Relaxed structures from a DFT study of Si on F's site in YF3 (Pnma)

They can include metastable forms and reference structures, such as a clean host or a free molecule. Learned potentials proposed many of the starting structures, and made any amorphous part.

A periodic cell (F71SiY24, charge -3), relaxed in r2SCAN with forces of up to 0.21 eV/Å left:
96
Lattice="6.3732 -6.8609 4.3766 -6.3732 -6.8609 -4.3766 6.3732 0 -8.7532" pbc="T T T"
F 2.112 -6.484 -11.524
Y 2.324 -8.589 -10.684
F 1.152 -7.299 -9.201
Si 3.589 -4.149 -9.166
Y 5.514 -8.596 -9.003
Y 5.327 -1.927 -8.906
Y 1.001 -5.092 -8.457
F 3.335 -8.596 -8.358
F 5.273 -10.754 -8.218
F -1.019 -6.447 -8.24
F 5.416 -6.506 -8.097
F 5.936 -3.748 -7.545
F 8.424 -6.392 -7.189
F 8.519 -3.829 -7.19
F 2.163 -10.693 -7.088
F 6.528 -8.643 -7.001
F 2.225 -6.426 -7.037
F 0.167 -8.603 -6.946
Y 4.042 -12.035 -6.79
F 6.489 -1.5 -6.844
Y 4.166 -5.092 -6.689
F 1.947 -3.893 -6.704
Y 8.739 -8.748 -6.315
Y 2.395 -8.584 -6.293
F 6.259 -12.03 -6.18
F -0.155 -5.268 -6.2
Y 2.284 -1.704 -6.166
F -2.11 -7.338 -6.087
F 4.264 -9.885 -6.017
F 4.258 -7.351 -5.981
F 10.44 -7.222 -5.881
F 6.237 -5.391 -5.904
F 4.204 -2.926 -5.941
F 4.201 -0.375 -5.911
F 1.061 -9.92 -4.923
F 7.258 -9.85 -4.947
F 1.13 -7.353 -4.925
F 7.474 -7.356 -4.857
F -3.419 -5.277 -4.918
F 7.425 -3.018 -4.932
F 0.954 -2.934 -4.755
F 3.03 -11.988 -4.735
Y -0.803 -8.645 -4.711
F 3.117 -5.173 -4.66
F 9.366 -5.115 -4.73
Y 5.565 -1.675 -4.65
Y 5.543 -8.569 -4.597
Y 0.894 -5.167 -4.197
Y 0.778 -12.049 -4.053
F -1.086 -4.071 -4.122
F -3.043 -8.579 -4.016
F 3.312 -8.633 -3.995
F -0.955 -6.579 -3.951
Y 7.218 -5.179 -4.028
F 3.312 -1.702 -3.948
F -1.101 -10.758 -3.839
F 5.313 -10.734 -3.819
F 11.643 -6.427 -3.816
F 5.338 -3.853 -3.815
F 9.68 -8.245 -3.69
F 5.339 -6.47 -3.743
F 2.177 -6.48 -2.76
F 2.153 -13.301 -2.75
F 2.107 -10.756 -2.738
F 0.138 -8.645 -2.688
Y -2.343 -5.27 -2.717
F 2.177 -3.876 -2.734
F 0.362 -1.538 -2.712
F 6.525 -8.616 -2.57
F 8.451 -6.349 -2.573
Y 4.048 -12.03 -2.519
Y 4.019 -5.172 -2.45
F 0.007 -5.213 -2.077
Y 2.302 -8.608 -1.951
Y 2.334 -1.711 -1.886
F -0.189 -12.072 -1.837
F 6.197 -5.107 -1.75
F 4.183 -9.875 -1.675
F -2.122 -7.358 -1.707
F 4.249 -7.326 -1.657
F 4.241 -3.029 -1.657
F -2.169 -9.898 -1.642
F 0.905 -9.921 -0.672
F 0.934 -7.31 -0.686
F 0.953 -3.022 -0.666
F 7.286 -7.251 -0.543
F 1 -0.485 -0.512
F 3.008 -5.153 -0.45
Y 5.384 -8.626 -0.097
Y 0.773 -5.161 0.087
Y 0.76 -12.088 0.234
F 3.044 -8.493 0.185
F 5.189 -6.447 0.568
F 2.125 -10.72 1.331
F 4.55 -9.297 1.871
Y 3.911 -5.19 1.936

A periodic cell (F71SiY24, charge -1, atomic moments summing to 1.1 μB), relaxed in r2SCAN with forces of up to 0.44 eV/Å left:
96
Lattice="6.3732 -6.8609 4.3766 -6.3732 -6.8609 -4.3766 6.3732 0 -8.7532" pbc="T T T"
F 2.116 -6.476 -11.614
Y 2.36 -8.534 -10.669
F 1.027 -7.302 -9.223
Si 3.287 -5.149 -9.124
Y 5.528 -8.565 -9.041
Y 5.529 -1.73 -9.041
F 3.336 -8.541 -8.36
Y 0.799 -5.148 -8.301
F 5.283 -10.72 -8.218
F -1.111 -6.45 -8.216
F 5.469 -6.487 -8.111
F 5.47 -3.807 -8.108
F 8.49 -10.68 -7.237
F 2.15 -10.721 -7.098
F 8.488 -6.448 -7.133
F 8.488 -3.846 -7.133
F 0.122 -8.566 -6.918
F 6.53 -8.634 -6.944
F 6.531 -1.66 -6.943
Y 4.034 -12.008 -6.809
F 2.007 -6.441 -6.801
F 2.007 -3.854 -6.801
Y 4.109 -5.149 -6.589
Y 2.349 -8.579 -6.271
Y 8.732 -8.622 -6.293
Y 2.347 -1.717 -6.271
F 6.208 -12.009 -6.153
F -0.234 -5.147 -6.142
F 6.332 -5.149 -6.122
F 4.238 -9.867 -6.027
F -2.175 -7.288 -6.044
F 4.251 -7.338 -6.005
F 4.251 -2.958 -6.004
F 4.238 -0.429 -6.028
F 1.035 -9.906 -4.937
F 7.45 -7.313 -4.898
F -3.438 -5.147 -4.904
F 7.449 -2.984 -4.899
F 3.024 -12.009 -4.764
F 7.4 -9.856 -4.848
F 1.086 -7.384 -4.782
F 9.403 -5.148 -4.773
F 1.086 -2.911 -4.781
Y -0.843 -8.604 -4.663
Y 5.552 -8.59 -4.645
F 3.079 -5.148 -4.607
Y 5.553 -1.706 -4.644
Y 0.794 -12.008 -4.096
Y 0.889 -5.147 -4.117
Y 7.24 -5.148 -4.096
F -3.069 -8.602 -4.033
F 3.337 -8.597 -3.985
F 9.709 -8.617 -3.984
F -0.985 -6.465 -3.978
F -0.986 -3.83 -3.978
F 3.338 -1.698 -3.985
F -1.09 -10.732 -3.858
F 5.339 -6.428 -3.857
F 5.339 -3.867 -3.857
F 5.263 -10.706 -3.84
F 11.656 -6.435 -3.842
F 2.098 -13.297 -2.755
F 2.098 -10.719 -2.756
Y -2.339 -5.148 -2.839
F 2.155 -6.427 -2.683
F 8.524 -6.434 -2.721
F 2.155 -3.867 -2.684
F 0.156 -8.636 -2.613
F 0.156 -1.658 -2.613
Y 3.966 -12.008 -2.526
F 6.496 -8.59 -2.542
Y 4.042 -5.148 -2.438
Y 2.338 -8.583 -1.935
F -0.085 -5.147 -1.947
Y 2.338 -1.712 -1.934
F -0.179 -12.008 -1.815
F -2.036 -7.417 -1.838
F 6.239 -5.147 -1.808
F -2.036 -2.879 -1.836
F 4.198 -9.868 -1.667
F 4.256 -7.296 -1.687
F 4.256 -2.999 -1.688
F -2.168 -9.899 -1.637
F 1.002 -9.872 -0.577
F 1.051 -7.309 -0.582
F 7.408 -7.249 -0.561
F 1.05 -2.985 -0.582
F 1.001 -0.421 -0.578
F 3.057 -5.146 -0.391
Y 5.531 -8.552 -0.287
Y 0.836 -5.147 0.2
Y 0.764 -12.007 0.276
F 3.305 -8.554 0.344
F 5.283 -6.423 0.518
Y 3.972 -5.147 1.914
F 4.204 -7.258 2.739

A periodic cell (F71SiY24, charge +1), relaxed in r2SCAN with forces of up to 0.38 eV/Å left:
96
Lattice="6.3732 -6.8609 4.3766 -6.3732 -6.8609 -4.3766 6.3732 0 -8.7532" pbc="T T T"
F 2.118 -6.43 -11.529
Y 2.329 -8.568 -10.725
F 1.143 -7.241 -9.243
Y 5.5 -8.637 -9.079
Y 5.502 -1.654 -9.079
Si 3.854 -5.143 -8.982
F 3.352 -8.535 -8.346
F 5.123 -6.32 -8.331
Y 0.875 -5.146 -8.29
F 5.125 -3.969 -8.332
F 5.278 -10.727 -8.224
F -1.014 -6.424 -8.207
F 8.492 -10.721 -7.153
F 2.169 -10.725 -7.103
F 8.494 -6.43 -7.14
F 8.493 -3.859 -7.14
F 6.492 -8.579 -6.968
F 6.492 -1.713 -6.968
F 0.163 -8.567 -6.929
F 2.109 -6.434 -6.852
Y 4.051 -12.006 -6.783
F 2.106 -3.859 -6.849
Y 2.378 -8.597 -6.259
Y 8.7 -8.583 -6.349
Y 4.074 -5.147 -6.324
F 6.319 -5.145 -6.274
Y 2.376 -1.695 -6.258
F 6.247 -12.006 -6.141
F -2.15 -7.289 -6.062
F -0.158 -5.146 -6.148
F 4.262 -9.878 -5.999
F 4.303 -7.344 -6.026
F 4.303 -2.948 -6.026
F 4.263 -0.415 -6
F 1.061 -9.891 -4.923
F 7.515 -9.911 -4.866
F -5.347 -7.283 -4.915
F 7.446 -7.313 -4.914
F -3.443 -5.145 -4.902
F 7.446 -2.979 -4.915
F 1.102 -7.346 -4.792
F 9.405 -5.146 -4.801
F 1.102 -2.945 -4.789
F 3.065 -12.006 -4.735
Y -0.817 -8.605 -4.684
Y 5.579 -8.613 -4.626
Y 5.581 -1.679 -4.626
F 3.012 -5.146 -4.484
Y 0.824 -12.006 -4.098
Y 7.265 -5.146 -4.107
F -3.07 -8.593 -4.049
F 3.361 -8.575 -3.977
F 9.726 -8.618 -3.97
F -1.014 -6.468 -3.964
Y 0.845 -5.146 -4.038
F -1.014 -3.823 -3.963
F 3.362 -1.717 -3.977
F -1.066 -10.729 -3.868
F 5.326 -6.396 -3.923
F 5.327 -3.895 -3.922
F 5.36 -10.728 -3.83
F 11.651 -6.425 -3.849
Y -2.364 -5.147 -2.869
F 2.11 -13.301 -2.742
F 2.11 -10.711 -2.742
F 8.543 -6.428 -2.726
F 0.119 -8.607 -2.57
F 6.537 -8.586 -2.553
F 2.12 -6.424 -2.589
F 2.121 -3.866 -2.589
F 0.118 -1.683 -2.57
Y 3.997 -12.006 -2.529
Y 4.068 -5.146 -2.392
Y 2.34 -8.581 -1.923
F -0.129 -5.145 -1.905
Y 2.34 -1.71 -1.923
F -0.171 -12.006 -1.802
F -2.137 -7.349 -1.758
F 6.267 -5.146 -1.832
F -2.138 -2.941 -1.757
F -2.177 -9.88 -1.674
F 4.223 -9.863 -1.685
F 4.277 -7.296 -1.701
F 4.278 -2.996 -1.701
F 1.025 -9.867 -0.539
F 0.945 -7.29 -0.495
F 7.434 -7.261 -0.547
F 0.947 -3 -0.495
F 3.073 -5.144 -0.363
Y 5.556 -8.547 -0.308
Y 0.904 -5.145 0.2
Y 0.766 -12.006 0.286
F 3.302 -8.559 0.327
F 5.307 -6.422 0.508
Y 4.011 -5.144 1.911
F 4.196 -7.271 2.702

A periodic cell (F71SiY24, charge +3), relaxed in r2SCAN with forces of up to 0.20 eV/Å left:
96
Lattice="6.3732 -6.8609 4.3766 -6.3732 -6.8609 -4.3766 6.3732 0 -8.7532" pbc="T T T"
F 2.052 -6.392 -11.44
Y 2.313 -8.597 -10.714
F 4.033 -2.953 -10.328
F 1.044 -7.349 -9.266
Y 5.623 -1.523 -9.113
Y 5.456 -8.552 -9.048
Si 3.177 -3.684 -8.89
F 3.309 -8.605 -8.357
Y 0.756 -5.355 -8.396
F 3.385 -2.049 -8.281
F 5.292 -10.708 -8.223
F -1.116 -6.489 -8.239
F 5.279 -6.365 -8.168
F 4.994 -3.789 -8.247
F 8.543 -10.683 -7.208
F 2.28 -3.859 -7.17
F 8.506 -3.813 -7.175
F 2.141 -10.775 -7.062
F 2.294 -6.395 -7.136
F 8.467 -6.289 -7.13
F 0.161 -8.573 -6.954
F 6.487 -1.745 -7.01
F 6.365 -8.658 -6.901
Y 4.05 -11.996 -6.794
Y 8.516 -8.411 -6.731
Y 4.197 -5.298 -6.445
Y 2.356 -8.636 -6.299
F -0.091 -5.195 -6.215
F 6.352 -5.075 -6.23
F 6.256 -11.976 -6.123
F -2.124 -7.292 -6.057
Y 2.38 -1.658 -6.105
F 4.3 -0.482 -6.063
F 4.229 -9.912 -5.96
F 4.257 -7.416 -5.999
F 4.219 -3.061 -5.945
F 7.451 -7.36 -4.977
F 1.062 -9.871 -4.889
F 7.865 -9.887 -4.947
F 1.102 -7.288 -4.919
F -5.267 -7.236 -4.903
F 1.065 -3.042 -4.913
F 7.443 -3.027 -4.912
F -3.324 -5.182 -4.791
F 9.428 -5.127 -4.779
F 3.057 -12.032 -4.727
Y -0.817 -8.593 -4.678
Y 5.531 -8.606 -4.582
F 3.009 -5.185 -4.629
Y 5.554 -1.793 -4.63
Y 0.808 -12.006 -4.085
Y 7.28 -5.181 -4.087
F 3.337 -8.589 -3.975
F -3.056 -8.544 -4.023
F 5.32 -6.402 -3.977
Y 0.817 -5.16 -4.047
F 3.313 -1.712 -3.982
F -1.067 -10.721 -3.869
F 5.471 -10.74 -3.865
F -1.037 -6.453 -3.907
F 11.692 -6.39 -3.863
F 5.339 -3.926 -3.87
F -1.09 -3.832 -3.838
F 2.12 -13.302 -2.713
F 2.095 -10.737 -2.678
F 8.583 -6.508 -2.746
Y -2.399 -5.25 -2.675
F 2.096 -3.858 -2.659
F 6.614 -8.585 -2.587
F 0.104 -8.524 -2.552
F 2.071 -6.419 -2.621
Y 3.99 -12.012 -2.491
F 0.073 -1.682 -2.546
Y 4.038 -5.155 -2.413
Y 2.323 -8.577 -1.966
Y 2.375 -1.714 -1.901
F -0.17 -12.02 -1.803
F 4.288 -7.314 -1.762
F 6.259 -5.204 -1.823
F -0.26 -5.142 -1.803
F 4.271 -9.877 -1.731
F -2.15 -9.819 -1.695
F 4.262 -2.995 -1.698
F -2.22 -7.227 -1.635
F 1.026 -9.801 -0.498
F 7.413 -7.289 -0.485
F 0.936 -2.973 -0.528
F 1.048 -7.33 -0.381
F 3.022 -5.143 -0.404
Y 5.549 -8.571 -0.338
Y 0.807 -11.938 0.247
F 3.359 -8.548 0.237
Y 0.818 -5.104 0.195
F 5.268 -6.444 0.53
Y 4.013 -5.097 1.915
F 4.067 -7.33 2.743

A periodic cell (F71SiY24, charge -2, atomic moments summing to 0.5 μB), relaxed in r2SCAN with forces of up to 0.26 eV/Å left:
96
Lattice="6.3732 -6.8609 4.3766 -6.3732 -6.8609 -4.3766 6.3732 0 -8.7532" pbc="T T T"
F 2.073 -6.483 -11.541
Y 2.323 -8.583 -10.679
F 1.12 -7.302 -9.212
Si 3.499 -4.204 -9.13
Y 5.505 -8.568 -9.016
Y 5.375 -1.86 -8.916
F 3.333 -8.587 -8.357
Y 0.925 -5.141 -8.416
F 5.269 -10.742 -8.219
F -1.038 -6.449 -8.231
F 5.387 -6.422 -8.173
F 5.877 -3.788 -7.684
F 8.48 -6.428 -7.174
F 8.516 -3.845 -7.163
F 2.161 -10.696 -7.079
F 6.538 -8.61 -7.004
F 2.221 -6.431 -7.033
F 0.168 -8.597 -6.939
F 6.484 -1.556 -6.865
Y 4.035 -12.024 -6.782
F 1.961 -3.864 -6.784
Y 4.161 -5.11 -6.658
Y 8.749 -8.694 -6.349
Y 2.402 -8.579 -6.282
F 6.243 -12.022 -6.164
F -0.145 -5.263 -6.198
Y 2.284 -1.708 -6.171
F -2.109 -7.322 -6.07
F 4.272 -9.882 -6.012
F 4.291 -7.351 -6.013
F 6.285 -5.343 -5.963
F 4.218 -2.946 -5.952
F 10.476 -7.215 -5.87
F 4.207 -0.394 -5.929
F 1.068 -9.908 -4.913
F 7.338 -9.86 -4.934
F 1.125 -7.341 -4.908
F 7.487 -7.346 -4.884
F -3.427 -5.266 -4.903
F 7.424 -3.015 -4.922
F 0.961 -2.963 -4.779
F 3.037 -11.993 -4.729
Y -0.805 -8.635 -4.702
F 3.084 -5.172 -4.658
F 9.377 -5.106 -4.736
Y 5.572 -8.578 -4.612
Y 5.554 -1.694 -4.637
Y 0.866 -5.166 -4.15
Y 0.79 -12.048 -4.063
F -1.098 -4.067 -4.118
F -3.046 -8.577 -4.007
F 3.333 -8.605 -4.002
Y 7.229 -5.178 -4.035
F -0.964 -6.566 -3.921
F 3.312 -1.714 -3.95
F -1.081 -10.752 -3.835
F 5.33 -10.738 -3.825
F 5.342 -6.463 -3.784
F 11.642 -6.44 -3.803
F 5.335 -3.867 -3.828
F 9.681 -8.333 -3.733
Y -2.403 -5.261 -2.771
F 2.152 -13.299 -2.74
F 2.106 -10.752 -2.735
F 0.125 -8.617 -2.663
F 2.145 -6.452 -2.718
F 2.163 -3.888 -2.706
F 0.37 -1.571 -2.713
F 6.53 -8.603 -2.584
F 8.472 -6.37 -2.6
Y 4.037 -12.02 -2.504
Y 4.03 -5.176 -2.453
Y 2.304 -8.602 -1.965
F -0.097 -5.151 -1.975
Y 2.347 -1.71 -1.877
F -0.183 -12.059 -1.828
F 6.21 -5.116 -1.761
F -2.162 -9.869 -1.651
F 4.188 -9.871 -1.683
F -2.16 -7.31 -1.691
F 4.254 -7.32 -1.663
F 4.251 -3.026 -1.663
F 0.906 -9.901 -0.662
F 0.953 -7.304 -0.654
F 0.981 -3.009 -0.639
F 7.299 -7.259 -0.542
F 0.962 -0.477 -0.524
F 3.062 -5.147 -0.42
Y 5.403 -8.631 -0.113
Y 0.867 -5.176 0.127
Y 0.745 -12.061 0.234
F 3.059 -8.495 0.184
F 5.211 -6.456 0.58
F 2.111 -10.696 1.345
F 4.549 -9.3 1.883
Y 3.955 -5.166 1.953

A periodic cell (F71SiY24, atomic moments summing to 0.6 μB), relaxed in r2SCAN with forces of up to 0.46 eV/Å left:
96
Lattice="6.3732 -6.8609 4.3766 -6.3732 -6.8609 -4.3766 6.3732 0 -8.7532" pbc="T T T"
F 2.061 -6.508 -11.605
Y 2.342 -8.591 -10.697
F 4.052 -3.13 -10.128
F 1.096 -7.253 -9.252
Si 3.446 -4.806 -9.219
Y 5.522 -8.57 -9.061
Y 5.524 -1.689 -8.978
F 3.349 -8.532 -8.392
Y 0.811 -5.105 -8.341
F 5.266 -10.705 -8.224
F 5.383 -6.463 -8.154
F -1.063 -6.432 -8.219
F 5.509 -3.784 -8.066
F 8.517 -10.707 -7.24
F 2.17 -10.704 -7.117
F 2.207 -6.407 -7.06
F 8.484 -6.445 -7.144
F 8.491 -3.863 -7.135
F 6.499 -8.612 -6.96
F 0.154 -8.558 -6.945
F 6.509 -1.638 -6.918
Y 4.03 -11.996 -6.797
F 2.006 -3.851 -6.786
Y 4.141 -5.115 -6.577
Y 2.394 -8.566 -6.312
Y 8.658 -8.582 -6.343
F 6.219 -11.983 -6.161
F -0.203 -5.149 -6.151
Y 2.347 -1.701 -6.228
F -2.166 -7.283 -6.06
F 6.339 -5.173 -6.12
F 4.25 -9.856 -6.016
F 4.272 -7.314 -5.981
F 4.262 -2.947 -5.985
F 4.245 -0.402 -5.998
F 1.076 -9.886 -4.95
F 7.435 -9.847 -4.864
F 1.155 -7.309 -4.923
F 7.44 -7.309 -4.895
F -3.468 -5.181 -4.931
F 7.445 -2.976 -4.905
F 9.401 -5.17 -4.788
F 3.036 -12.004 -4.748
Y -0.796 -8.633 -4.728
F 1.045 -2.923 -4.747
Y 5.546 -8.58 -4.613
F 3.075 -5.135 -4.617
Y 5.569 -1.682 -4.644
Y 0.796 -12.006 -4.099
Y 0.885 -5.122 -4.1
Y 7.243 -5.141 -4.082
F -3.039 -8.568 -4.041
F 3.345 -8.594 -3.975
F -0.902 -6.534 -3.989
F 3.33 -1.697 -3.981
F -1.077 -10.733 -3.874
F 9.722 -8.552 -3.869
F -1.082 -3.858 -3.899
F 5.344 -3.864 -3.86
F 5.293 -10.706 -3.838
F 5.342 -6.427 -3.829
F 11.641 -6.413 -3.846
Y -2.377 -5.359 -2.928
F 2.088 -13.308 -2.756
F 2.091 -10.723 -2.752
F 2.144 -6.434 -2.698
F 8.505 -6.41 -2.683
F 2.144 -3.869 -2.66
F 0.157 -8.609 -2.642
Y 3.971 -12.01 -2.549
F 6.497 -8.594 -2.526
F 0.033 -1.747 -2.538
Y 4.04 -5.146 -2.433
Y 2.333 -8.589 -1.952
F -0.097 -5.171 -1.94
Y 2.319 -1.712 -1.928
F -0.193 -12.004 -1.81
F -2.105 -7.382 -1.804
F 6.235 -5.132 -1.797
F -2.159 -9.894 -1.664
F 4.193 -9.882 -1.661
F 4.232 -7.304 -1.662
F 4.249 -2.991 -1.703
F 1.003 -9.861 -0.575
F 1.048 -7.317 -0.565
F 0.985 -0.408 -0.584
F 7.387 -7.265 -0.523
F 1.058 -2.968 -0.543
F 3.058 -5.149 -0.39
Y 5.512 -8.57 -0.276
Y 0.841 -5.151 0.179
Y 0.744 -11.983 0.273
F 3.33 -8.592 0.402
F 5.282 -6.436 0.537
Y 3.982 -5.16 1.91
F 4.181 -7.36 2.725

A periodic cell (F71SiY24, charge +2, atomic moments summing to 0.6 μB), relaxed in r2SCAN with forces of up to 0.31 eV/Å left:
96
Lattice="6.3732 -6.8609 4.3766 -6.3732 -6.8609 -4.3766 6.3732 0 -8.7532" pbc="T T T"
F 2.082 -6.388 -11.427
Y 2.353 -8.582 -10.684
F 4.215 -3.165 -10.233
F 1.057 -7.31 -9.231
Y 5.5 -8.533 -9.052
Y 5.688 -1.626 -9.08
Si 3.227 -3.903 -8.635
F 3.315 -8.582 -8.383
Y 0.687 -5.259 -8.432
F 3.298 -2.153 -8.366
F -1.158 -6.485 -8.264
F 5.304 -10.705 -8.218
F 5.318 -6.337 -8.191
F 5.532 -3.715 -8.126
F 8.542 -10.688 -7.174
F 8.531 -6.395 -7.154
F 1.959 -3.74 -7.195
F 2.141 -10.744 -7.089
F 2.29 -6.306 -7.149
F 8.544 -3.839 -7.138
F 0.147 -8.576 -6.992
F 6.428 -8.529 -6.99
F 6.54 -1.645 -6.948
Y 4.034 -12.003 -6.826
Y 8.574 -8.515 -6.506
Y 4.301 -5.271 -6.437
Y 2.346 -8.585 -6.333
F 6.208 -12.038 -6.168
F -0.157 -5.187 -6.212
F 6.459 -5.176 -6.171
F -2.127 -7.289 -6.059
Y 2.314 -1.662 -6.134
F 4.258 -0.491 -6.113
F 4.222 -9.898 -6.002
F 4.255 -7.419 -6.023
F 4.156 -3.032 -6.018
F 7.358 -9.869 -5.009
F 1.081 -7.277 -4.956
F 1.055 -9.862 -4.926
F 7.464 -7.346 -4.904
F -5.247 -7.243 -4.903
F 1.032 -3.008 -4.882
F 7.44 -3.013 -4.918
F 3.01 -12.042 -4.775
F -3.337 -5.176 -4.773
F 9.436 -5.157 -4.756
Y -0.819 -8.587 -4.684
F 3.002 -5.167 -4.673
Y 5.552 -1.754 -4.685
Y 5.513 -8.62 -4.587
Y 0.804 -11.993 -4.096
Y 0.818 -5.151 -4.082
Y 7.264 -5.17 -4.068
F 3.309 -8.582 -3.98
F -3.007 -8.532 -3.989
F 5.302 -6.403 -3.96
F 3.312 -1.702 -4.02
F -1.066 -10.723 -3.862
F -1.04 -6.447 -3.906
F 11.689 -6.424 -3.892
F 5.307 -3.918 -3.948
F -1.096 -3.84 -3.859
F 5.284 -10.758 -3.837
F 2.111 -13.292 -2.726
F 2.09 -10.73 -2.71
F 8.542 -6.492 -2.727
F 2.092 -6.417 -2.68
Y -2.374 -5.217 -2.658
F 2.132 -3.854 -2.71
F 0.11 -8.542 -2.587
Y 3.965 -12.013 -2.469
F 6.505 -8.546 -2.533
F 0.095 -1.706 -2.539
Y 4.02 -5.151 -2.449
Y 2.319 -8.571 -1.953
Y 2.391 -1.702 -1.936
F -0.16 -12.019 -1.798
F 6.242 -5.172 -1.841
F -0.187 -5.134 -1.845
F 4.212 -9.866 -1.678
F -2.125 -9.832 -1.674
F 4.243 -7.295 -1.708
F 4.276 -2.992 -1.716
F -2.187 -7.204 -1.623
F 1.139 -2.949 -0.556
F 1.026 -9.829 -0.528
F 1.043 -7.296 -0.508
F 7.384 -7.279 -0.477
F 3.074 -5.132 -0.415
Y 5.5 -8.567 -0.295
Y 0.887 -5.118 0.184
Y 0.8 -11.964 0.267
F 3.324 -8.571 0.342
F 5.273 -6.444 0.556
Y 4.025 -5.132 1.936
F 4.124 -7.417 2.786

A periodic cell (F71SiY24, charge +5), relaxed in r2SCAN with forces of up to 0.21 eV/Å left:
96
Lattice="6.3732 -6.8609 4.3766 -6.3732 -6.8609 -4.3766 6.3732 0 -8.7532" pbc="T T T"
F 2.044 -6.366 -11.499
Y 2.272 -8.547 -10.774
F 4.075 -3.011 -10.176
F 2.72 -4.833 -9.397
F 1.009 -7.347 -9.288
Y 5.646 -1.364 -9.234
Y 5.365 -8.495 -8.994
Si 3.146 -3.325 -8.787
F 5.32 -13.171 -8.262
F 3.27 -8.536 -8.301
Y 0.699 -5.447 -8.32
F 5.33 -10.621 -8.173
F -1.173 -6.524 -8.217
F 4.547 -3.988 -8.152
F 3.594 -1.828 -8.155
F 5.296 -6.372 -8.028
F 2.209 -3.668 -7.425
F 8.536 -3.765 -7.213
Y 8.444 -8.392 -7.115
F 2.344 -6.216 -7.057
F 6.419 -1.741 -7.051
F 2.152 -10.742 -6.99
F 0.115 -8.55 -6.981
Y 4.085 -11.962 -6.763
F 8.277 -6.24 -6.823
F 6.35 -8.515 -6.645
Y 2.274 -8.605 -6.295
F 6.371 -4.725 -6.339
Y 4.322 -5.337 -6.205
F -0.125 -5.185 -6.18
F 6.297 -11.932 -6.11
Y 2.391 -1.557 -6.069
F -2.157 -7.262 -6.024
F 4.302 -0.417 -6.034
F 4.204 -9.901 -5.95
F 4.12 -7.45 -5.896
F 4.069 -3.066 -5.899
F 8.154 -9.424 -5.048
F 1.104 -3.042 -4.955
F 0.973 -9.857 -4.88
F 1.065 -7.264 -4.892
F -5.233 -7.17 -4.926
F 7.462 -2.935 -4.874
F -3.321 -5.121 -4.803
F 3.024 -11.996 -4.717
F 9.481 -5.053 -4.741
Y 5.51 -1.797 -4.66
Y -0.862 -8.563 -4.647
Y 5.328 -8.678 -4.46
F 5.846 -6.519 -4.469
F 3.058 -5.293 -4.442
Y 0.763 -11.975 -4.084
Y 7.351 -4.992 -4.071
F 3.157 -8.675 -4.028
F -3.09 -8.53 -4.047
Y 0.811 -5.138 -4.021
F 5.276 -4.027 -3.962
F 3.298 -1.67 -3.962
F 5.498 -10.791 -3.891
F -1.136 -10.71 -3.864
F -1.036 -6.429 -3.884
F -1.091 -3.769 -3.84
F 8.57 -6.497 -2.867
F 2.087 -13.287 -2.742
F 6.691 -8.581 -2.658
Y -2.394 -5.235 -2.699
F 2.009 -10.734 -2.613
F 2.067 -3.842 -2.599
F 0.092 -1.614 -2.617
Y 3.947 -12.016 -2.496
F 0.05 -8.498 -2.475
F 1.995 -6.397 -2.498
Y 3.996 -5.109 -2.288
F 4.405 -7.319 -2.13
Y 2.255 -8.564 -2.035
F 4.292 -9.836 -1.875
F 6.237 -5.182 -1.902
Y 2.362 -1.68 -1.909
F -0.222 -12.033 -1.797
F -2.193 -9.776 -1.656
F -0.323 -5.126 -1.736
F 4.258 -2.971 -1.708
F -2.263 -7.186 -1.603
Y 5.59 -8.558 -0.454
F 7.389 -7.223 -0.532
F 0.8 -2.952 -0.525
F 1.057 -9.667 -0.355
F 2.975 -5.254 -0.295
F 1.066 -7.309 -0.213
F 3.417 -8.435 -0.014
Y 0.818 -11.884 0.247
Y 0.784 -5.059 0.254
F 5.223 -6.426 0.427
F 2.244 -10.627 1.519
Y 3.976 -5.081 1.931
F 3.975 -7.393 2.603
